Computed values

Within PET-OMat-S+D3(BJ) (machine-learned potential), tetragonal TiRuIrAl (P4mm) is found to have a softest optical mode frequency at q = 0 (negative if unstable) of 146.9 cm-1. gray tin (elemental tin) was studied in GGA-PBE, where its bulk modulus K equals 34 GPa. In experiments on it, the bulk modulus is 42.6 GPa (α (diamond cubic)). monoclinic Ti₃Si₃N₈ (Pm) was studied in HSEsol, where its computed direct gap E_g,dir equals 3.144 eV. Within HSE06@PBE, In2GaAlS5O (Cm) (-1.2% uniaxial strain along [010]) is found to have a computed E_gap of 1.39 eV. Within PW91, wurtzite GaSb (P63mc) (-1% uniaxial strain along [11-20]) is found to have a softest optical mode frequency at q = 0 (negative if unstable) of 39.37 cm-1. rhombohedral PtCu₅Al₂ (R3̄m) was studied in rev-vdW-DF2, where its volume per atom equals 13.0 Å³/atom. Within revPBE, CsCl-type cobalt monoaluminide (at 10 GPa) is found to have a DOS within ~0.2 eV of E_F of 0.412 states/eV per atom and a mean magnitude of the group velocity on the Fermi surface of 3.213 10⁵ m/s. Within PET-OMAD-S (machine-learned potential), TaTi3Si4 (Pmmm) (remark: without LO-TO splitting) is found to have a highest Γ-point phonon frequency of 394 cm-1. tetragonal BaPbRu₂O₆ (I4̄2m) was studied in GGA-PBE, where its D_calc equals 8.209 g/cm^3, its mean nearest-neighbour (NN) spacing equals 2.152 Å, its lattice parameter along the a axis equals 5.663 Å, its unit cell dimension c equals 8.108 Å and its average nearest-neighbor distance at the 8-coordinate Ba site equals 2.783 Å. trigonal CdHgSTe (P3m1) was studied in GGA-PBE (remark: without LO-TO splitting), where its highest Γ-point phonon frequency equals 238 cm-1. orthorhombic magnesium silicon arsenide (MgSiAs₂) (Pna2₁) was studied in GGA-PBEsol, where its volume per atom equals 23.5 Å³/atom. Within MACE-MPA-0 (machine-learned potential), tetragonal La₂NiSiS₆ (P4/mmm) (remark: without LO-TO splitting) is found to have a highest Γ-point phonon frequency of 327 cm-1. Within GGA-PBE, monoclinic W₂GeSiO₈ (C2/m) is found to have a D_calc of 8.175 g/cm^3, a mean nearest-neighbour (NN) spacing of 1.856 Å, a lattice parameter along the a axis of 9.325 Å, a lattice parameter b of 5.559 Å, a unit cell dimension c of 4.678 Å and an interaxial angle β in the conventional cell of 92.34 °. Within HSE06@PBE, tetragonal HfZrGe₂O₈ (I4̄) is found to have a computed E_gap of 5.89 eV. Within GGA-PBE, HfTiO2S2 (Cmmm) (at 12 GPa) is found to have a volume per atom of 14.5 Å³/atom. A 2D sheet of CdTeMoO₆ (strained +0.5% along both in-plane axes) was studied in PET-OMat-S+D3(BJ) (machine-learned potential), where its E_strain equals 0.360 meV/atom and its average in-plane stress (tensile positive) equals 0.732 N/m. rhombohedral Ag₄AsF (R3̄m) (at 2.5 GPa) was studied in GGA-PBEsol, where its DOS within ~0.2 eV of E_F equals 0.177 states/eV per atom. Within GGA-PBE, hexagonal In₂GaAlO₄ (P6̄m2) is found to have a volume per atom of 12.7 Å³/atom. Li2PdH2 (I4/mmm) was studied in GGA-PBEsol, where its ρ_0λ along c equals 271.9 10⁻¹⁶ Ω m². wurtzite SiGe (P6₃mc) was studied in PW91, where its softest optical mode frequency at q = 0 (negative if unstable) equals 70.24 cm-1. orthorhombic La₃Ni₄Si₄ (Immm) (+1% (001) biaxial strain) was studied in GGA-PBEsol, where its maximum first-shell bond length around nickel equals 2.362 Å and its strain along the (001) plane normal equals -0.960 %. Within GGA-PBEsol, trigonal Cu₂GaAlO₄ (P3̄m1) (uniaxial strain ∥ [112̄0]: -1%) is found to have an E_strain of 0.856 meV/atom and a uniaxial stress (tension positive) of -2.380 GPa. Within r2SCAN+rVV10, Mo3WTe8 (Imm2) (+2% biaxial strain in the (010) plane, other dimensions held) (remark: doubtful: two programs disagree under rev-vdW-DF2) is found to have an E_strain of 9.628 meV/atom. Within PET-MAD-S 1.6 (machine-learned potential), orthorhombic B₃As₂Sb (Imm2) is found to have a bulk modulus K of 123 GPa. Within PET-OMat-S (machine-learned potential), TiTaHfAl9 (Fmm2) is found to have a volume per atom of 16.3 Å³/atom. tetragonal anhydrous lithium hydroxide (LiOH) (P4/nmm) was studied in PBEsol+D3(BJ)-ATM (remark: without LO-TO splitting), where its highest Γ-point phonon frequency equals 3732 cm-1. Experimentally, it has a highest zone-centre phonon of 3678 cm⁻¹ (powder, infrared absorption). orthorhombic Ca₄Mg₇Zn (Amm2) (-1% (001) biaxial strain) was studied in GGA-PBEsol, where its lattice parameter along the a axis equals 9.612 Å, its lattice parameter b equals 6.096 Å, its unit cell dimension c equals 10.65 Å, its D_calc equals 2.107 g/cm^3, its mean nearest-neighbour (NN) spacing equals 3.120 Å and its shortest Zn–X distance (X in the first shell) equals 2.899 Å. Within HSE06@PBE, cubic hafnium(IV) oxide is found to have a computed E_gap of 5.54 eV. Experimentally, HfO2 (phase not stated) has a band gap of 5.5 eV (bulk). byströmite (magnesium antimonate) (-1.5% (001) biaxial strain) was studied in PET-OMat-S+D3(BJ) (machine-learned potential), where its E_strain equals 5.198 meV/atom and its avg. in-plane stress (+ = tension) equals -4.982 GPa. cubic calcium zirconium trioxide (at 3 GPa) was studied in HSE06@PBE, where its computed direct gap E_g,dir equals 5.665 eV. orthorhombic AgAl₃ (Cmmm) was studied in GGA-PBEsol, where its lattice parameter along the a axis equals 5.684 Å, its lattice parameter b equals 8.004 Å, its unit cell dimension c equals 2.869 Å, its D_calc equals 4.803 g/cm^3 and its mean nearest-neighbour (NN) spacing equals 2.842 Å. tetragonal ZrTaPdZn (P4mm) was studied in PW91+SOC, where its DOS within ~0.2 eV of E_F equals 1.008 states/eV per atom and its mean magnitude of the group velocity on the Fermi surface equals 3.208 10⁵ m/s.